LDA run on TlNiF₃ (Pm3̄m), fixed TlPdF₃ cell finished: maximum local spin moment = 1.686 μ_B
LDA+U run on KH₃Cu₂S₂O₁₀ (C2/m) finished: maximum local spin moment = 0.687 μ_B
r²SCAN-L run on BaCaMnO₄ (I4mm), +1.5% axial strain in the [001] direction finished: maximum local spin moment = 2.573 μ_B
WC run on Mg₃CoO₄ (Cmmm) finished: maximum local spin moment = 2.553 μ_B
HLE17 run on Cs2PuCl6 (P-3m1) finished: maximum local spin moment = 4.662 μ_B
MS-PBEl run on FeO (P63/mmc), spins up-up-down finished: maximum local spin moment = 3.548 μ_B; vs expt.: FeO (Fm-3m): ordered moment = 4.03 μB (for Fe, for the composition Fe₀.₉₉O, at 8 K, by neutron diffraction, on a powder)
r2SCAN run on Sr2CrTaO6 (P4/mbm), spins alternating (100) planes finished: maximum local spin moment = 2.722 μ_B, energy difference ΔE relative to the ferromagnetically initialised solution = -126.3 meV per Cr atom
WC run on Pb₄MnSe₂Te₃ (I4mm), biaxial ε∥ = -1.2%, (001) plane (remark: not the ground state) finished: maximum local spin moment = 4.585 μ_B
PBEsol run on Rh2Ni3 (Immm), +1.5% biaxial strain in the (001) plane, other dimensions held (remark: doubtful) finished: maximum local spin moment = 0.539 μ_B, E(ε) − E(0) = 8.063 meV atom⁻¹
HSE06+D3(BJ) run on ErSeI (Pmmn), under biaxial strain of +1% in the (001) plane, other dimensions fixed (remark: not the ground state) finished: maximum local spin moment = 2.999 μ_B
PBEsol run on double perovskite LiLa₂RuO₆ finished: maximum local spin moment = 1.863 μ_B, median of the energy distribution of optical transitions = 5.897 eV; vs expt.: ordered moment = 2.2 μB (powder, for Ru, neutron diffraction)
r2SCAN run on ZrCo₃ (Pm3̄m) finished: maximum local spin moment = 1.171 μ_B
PBEsol+SOC run on Ta2VO6 (P42/mnm) (remark: not the ground state) finished: maximum local spin moment = 2.305 μ_B, max. abs. orbital moment on a single atom = 0.055 μ_B
LAK run on NaMnSi₂O₆ (C2/c), opposite spins on successive (001) layers finished: maximum local spin moment = 3.703 μ_B
mBJ run on RbCrTeO₆ (P312), at 10 GPa finished: maximum local spin moment = 0.916 μ_B
r²SCAN0 run on NdAgSeTe (R-3m) finished: maximum local spin moment = 2.743 μ_B